{"compound": "B2NP", "space_group": "Cmm2, orthorhombic", "system": "P = 6 GPa", "method": "PBE+D3(BJ)", "a-axis lattice constant [Å]": 2.801, "lattice parameter b [Å]": 6.241, "unit-cell parameter c [Å]": 4.990, "calculated density [g cm⁻³]": 2.536, "average nearest-neighbor distance [Å]": 1.548, "smallest first-neighbour distance of phosphorus [Å]": 1.764}
{"compound": "YMg4In", "space_group": "F-43m", "method": "PET-OMat-S (machine-learned potential)", "single-crystal elastic constant C11 [GPa]": 30.25, "single-crystal elastic constant C12 [GPa]": 36.43, "single-crystal elastic constant C44 [GPa]": 1.73}
{"compound": "MnTe", "space_group": "Cmcm, orthorhombic", "system": "under uniaxial strain of +1.2% in the [010] direction", "method": "PBEsol", "DOS near E_F (about ±0.4 eV) [states/eV per atom]": 0.694, "largest on-site spin moment [μB]": 3.396, "total energy per atom referenced to zero strain [meV/atom]": 0.485, "σ (uniaxial, tension positive) [GPa]": 0.837, "experiment": "unstrained MnTe (NiAs type, P63/mmc): ordered moment = 5 μB (for Mn)"}
{"compound": "HfZrSn2O8", "space_group": "Pm", "method": "PET-OMat-S (machine-learned potential)", "atomic volume [Å^3/atom]": 19.1}
{"compound": "ScGa3N4", "space_group": "Pm-3m", "system": "+1.5% biaxial strain in the (110) plane", "method": "PBEsol", "calculated density [g cm⁻³]": 6.299, "average nearest-neighbor distance [Å]": 2.162, "smallest first-neighbour distance of scandium [Å]": 2.162, "largest Sc–ligand distance in the first coordination shell [Å]": 2.186, "relative change in the (110) interplanar spacing [%]": -0.734}
{"compound": "L10 NiFe", "system": "under uniaxial strain of +1% in the [100] direction", "method": "MACE-MPA-0 (machine-learned potential)", "atomic volume [Å^3/atom]": 11.4, "experiment": "unstrained NiFe (P4/mmm): volume = 11.49 Å³/atom (diffraction)"}
{"compound": "PdFe", "space_group": "Pm-3m, cubic", "method": "PBEsol", "remark": "not the ground state", "DOS near E_F (about ±0.2 eV) [states/eV per atom]": 1.444, "DOS spin polarization near E_F [%]": -86.26, "largest on-site spin moment [μB]": 3.033, "experiment": "PdFe (CuAu (L1_0) type, ordered, P4/mmm): ordered moment = 2.9 μB (for Fe, extrapolated to 0 K, neutron diffraction and magnetization)"}
{"compound": "Sr3Ca3Au2Hg2", "space_group": "Amm2, orthorhombic", "system": "-1% equibiaxial strain in (001)", "method": "PBEsol", "atomic volume [Å^3/atom]": 30.0}
{"compound": "WZ InP", "method": "SevenNet-l3i5 (machine-learned potential)", "formation enthalpy [eV per atom]": -0.21, "experiment": "InP (F-43m): formation enthalpy = -88.7 kJ/mol, or -0.46 eV/atom (298 K)"}
{"compound": "W3TaSi5", "space_group": "Cm, monoclinic", "method": "LDA (VWN)", "DOS near E_F (about ±0.2 eV) [states/eV per atom]": 0.378}
{"compound": "Ge3N4", "space_group": "P31c", "method": "PBE", "calculated minimum direct band gap [eV]": 2.023}
{"compound": "MnZn", "space_group": "Pm-3m, cubic", "method": "PBE", "remark": "not the ground state", "largest on-site spin moment [μB]": 2.950, "experiment": "Mn0.50Zn0.50 (alloy, β1, CsCl type, Pm-3m): ordered moment = 3.4 μB (for Mn, canted, total Mn moment, neutron diffraction)"}
{"compound": "Mg3CdO4", "space_group": "Pm-3m", "system": "+2% biaxial strain in the (001) plane, other dimensions held", "method": "PET-OMAD-S (machine-learned potential)", "total energy per atom referenced to zero strain [meV/atom]": 8.676, "average in-plane normal stress (+ tensile, − compressive) [GPa]": 6.171}
{"compound": "Mg3Sn2O5", "space_group": "I4/mmm, tetragonal", "system": "fixed Mg3Zn2O5 cell", "method": "revPBE", "calculated energy band gap [eV]": 0.00}
{"compound": "CoNi2TiAl4", "space_group": "Pmmm, orthorhombic", "system": "fixed CoNi2CuAl4 cell", "method": "PBE", "DOS near E_F (about ±0.2 eV) [states/eV per atom]": 0.630}
{"compound": "HfNbTi2O8", "space_group": "Pmmm", "method": "MACE-MPA-0 (machine-learned potential)", "B_0 [GPa]": 203}
{"compound": "Zn2Ge2N3Cl3", "space_group": "R3", "method": "PET-OMAD-S (machine-learned potential)", "single-crystal elastic constant C44 [GPa]": 7.22, "polycrystalline Poisson's ratio ν (Hill average)": 0.350}
{"compound": "Y2AlInN4", "space_group": "I-4m2, tetragonal", "method": "PET-MAD-S 1.6 (machine-learned potential)", "atomic volume [Å^3/atom]": 12.8}
{"compound": "HfFe6Ge6", "space_group": "P6/mmm, hexagonal", "system": "ferromagnetic", "method": "PBE", "net magnetic moment μ [μB/atom]": 0.62}
{"compound": "ScP", "space_group": "P63/mmc, hexagonal", "method": "MACE-MPA-0 (machine-learned potential)", "wavenumber of the lowest-lying optical phonon at the Brillouin zone centre (negative if imaginary) [cm^-1]": 116.8}
{"compound": "BaCd4La", "space_group": "F-43m, cubic", "system": "under uniaxial strain of +0.75% in the [001] direction", "method": "PBEsol", "calculated density [g cm⁻³]": 7.504, "average nearest-neighbor distance [Å]": 3.202, "smallest first-neighbour distance of lanthanum [Å]": 3.566, "largest La–ligand distance in the first coordination shell [Å]": 3.737, "avg. transverse strain ε_T [%]": -0.208}
{"compound": "Sr2MnS4", "space_group": "I4/mmm", "system": "+1.2% biaxial strain in the (001) plane", "method": "PET-OMat-S (machine-learned potential)", "total energy per atom referenced to zero strain [meV/atom]": 1.741, "average in-plane normal stress (+ tensile, − compressive) [GPa]": 1.000}
{"compound": "Al2PSb", "space_group": "P-4m2, tetragonal", "method": "PBE", "remark": "without LO-TO splitting", "highest phonon wavenumber at q = 0 (without LO–TO splitting) [cm^-1]": 371}
{"compound": "NaFeO2", "space_group": "C2/m, monoclinic", "system": "+0.5% equibiaxial strain in (100)", "method": "PBE", "largest on-site spin moment [μB]": 3.812, "total energy per atom referenced to zero strain [meV/atom]": 0.267, "average in-plane normal stress (+ tensile, − compressive) [GPa]": 1.005, "experiment": "unstrained NaFeO2 (β, Pna21): ordered moment = 4.2 μB (for Fe, 290 K)"}
{"compound": "Pb6SnSe7", "space_group": "I4/mmm", "method": "r2SCAN", "remark": "doubtful: it includes the strain energy of another functional's geometry", "formation enthalpy [eV per atom]": -0.64}
{"compound": "ZnTe", "space_group": "P6422", "method": "PET-OMat-S (machine-learned potential)", "elastic Debye temperature θ_D [K]": 231.4, "experiment": "ZnTe (phase not stated): Debye temperature = 220 K (calorimetric, T to 0 limit, from fit to heat capacity data)"}
{"compound": "PdCrO2", "space_group": "C2/m, monoclinic", "system": "+1% equibiaxial strain in (001)", "method": "PBEsol", "a-axis lattice constant [Å]": 4.906, "lattice parameter b [Å]": 2.958, "unit-cell parameter c [Å]": 6.233, "calculated density [g cm⁻³]": 7.221, "average nearest-neighbor distance [Å]": 1.967, "smallest first-neighbour distance of oxygen [Å]": 1.957}
{"compound": "SnGe3Si12", "space_group": "Cm, monoclinic", "system": "+1.6% equibiaxial strain in (100)", "method": "GFN1-xTB (tight binding)", "calculated minimum direct band gap [eV]": 0.406}
{"compound": "In2LiGe", "space_group": "F-43m, cubic", "method": "r2SCAN", "remark": "doubtful", "DOS near E_F (about ±0.2 eV) [states/eV per atom]": 0.481, "average Fermi velocity [10⁵ m/s]": 8.334}
{"compound": "K2TaNbO6", "space_group": "P4/mmm", "method": "HSE06", "calculated minimum direct band gap [eV]": 3.416}
{"compound": "YScInAlO6", "space_group": "R3, rhombohedral", "system": "under uniaxial strain of +1.5% in the [1-100] direction", "method": "PBE", "remark": "doubtful", "hole effective mass (harmonic mean over directions) [m_e]": 1.699}
{"compound": "GaAlO3", "space_group": "R3m, rhombohedral", "system": "+0.8% equibiaxial strain in (11-20)", "method": "MACE-MPA-0 (machine-learned potential)", "total energy per atom referenced to zero strain [meV/atom]": 1.230, "average in-plane normal stress (+ tensile, − compressive) [GPa]": 2.502}